DFT results

Crystal  Symmetry  System  Method  Remark  Volume [Å3/atom]  experiment
Ba2LaBiO6  C2/m, #12  -  MACE-MPA-0 (machine-learned potential)  -  17.6  -
ScAgO2  P63/mmc, #194  biaxial ε_∥ = -0.5%, (0001) plane  PET-OMAD-S (machine-learned potential)  -  13.4  -
Ta2Pt  I4/mmm, #139  -  HSE12s  -  16.8  -
Ta3MoSi2  Cmmm, #65  -  HSE06  -  15.8  -
Hf2TiS3  P-62c, #190  -  mBEEF  -  16.2  -
ilmenite-type MgGeO3  R-3  +3% biaxial strain in the (10-10) plane  rigid-ion Morse (force field)  -  10.3  unstrained MgGeO3 (R-3): volume 9.67 Å³/atom (diffraction)
RuGe2  I4/mcm, #140  -  r2SCAN-L  -  15.8  -
HfZr2Zn3  P4/mmm, #123  -  PET-OMat-S (machine-learned potential)  -  18.4  -
Ra2YMoO6  Fm-3m, #225  biaxial ε_∥ = +0.75%, (001) plane  PET-MAD-S 1.6 (machine-learned potential)  -  15.5  -
HfPd3Zn2  P4/mmm, #123  -  r²SCAN  -  15.5  -
La2SeO5  Aem2, #39  -  rVV10  -  17.0  -
thorium nitride bromide  P4/nmm, #129  biaxial ε_∥ = -1.5%, (001) plane  r2SCAN+D3(BJ)  -  21.5  -
SrTiV2O8  P-3m1, #164  -  HSE06  -  14.6  -
CsRbAl2S4  C2, #5  -  r²SCAN  -  30.1  -
Ba2SeH2  I4/mmm, #139  -  optB88-vdW  -  24.9  -
hafnon (hafnium(IV) silicate)  -  -3% axial strain in the [110] direction  r²SCAN  -  10.7  unstrained HfSiO4 (I41/amd): volume 10.73 Å³/atom (diffraction)
Ba3As2P4N8O6  P-1, #2  -2.4% axial strain in the [001] direction  MACE-MPA-0 (machine-learned potential)  -  13.8  -
Pt2AgGa2  P-3m1, #164  -  PBEsol  -  16.9  -
GaNbO4  P2/c  -  r²SCAN  -  10.6  GaNbO4 (C2): volume 12.59 Å³/atom (diffraction)
Ba2CrNbO6  Fm-3m, #225  -  HISS  not the ground state  12.8  -
Si2SnGe  Fmm2  -  HSE12s  -  25.3  -
tetragonal scheelite BiVO4  I41/a  -2% biaxial strain in the (001) plane  r²SCAN  -  12.5  unstrained BiVO4 (Pbcn): volume 13.46 Å³/atom (diffraction)
In2Al2NP3  Amm2, #38  biaxial ε_∥ = -1.5%, (001) plane  PBEsol  -  19.6  -
KZnP  P63/mmc, #194  -  HSE06  -  24.7  volume 24.48 Å³/atom (diffraction)
Ta2O5  Cmmm  -  rev-vdW-DF2  -  13.7  Ta2O5 (Pmmm): volume 12.73 Å³/atom (diffraction)
Mg2AgGaTe4  I-42m, #121  +4.5% axial strain in the [001] direction  PBEsol  -  31.9  -
LiScAlBiO6  R3  -  PET-OMat-S (machine-learned potential)  -  11.4  -
Fr2AsOCl4F  I4mm, #107  -0.8% axial strain in the [001] direction  HSE06  -  30.8  -
MgIrP  P-6m2, #187  -  LDA  -  16.1  -
Mg2ZrN2  P-3m1, #164  -2% axial strain in the [0001] direction  PET-OMat-S (machine-learned potential)  -  13.6  -
Ta10PdPt  C2/m, #12  -  r²SCAN  -  17.4  -
PtAl4  I4/mmm  -  r²SCAN  -  15.4  -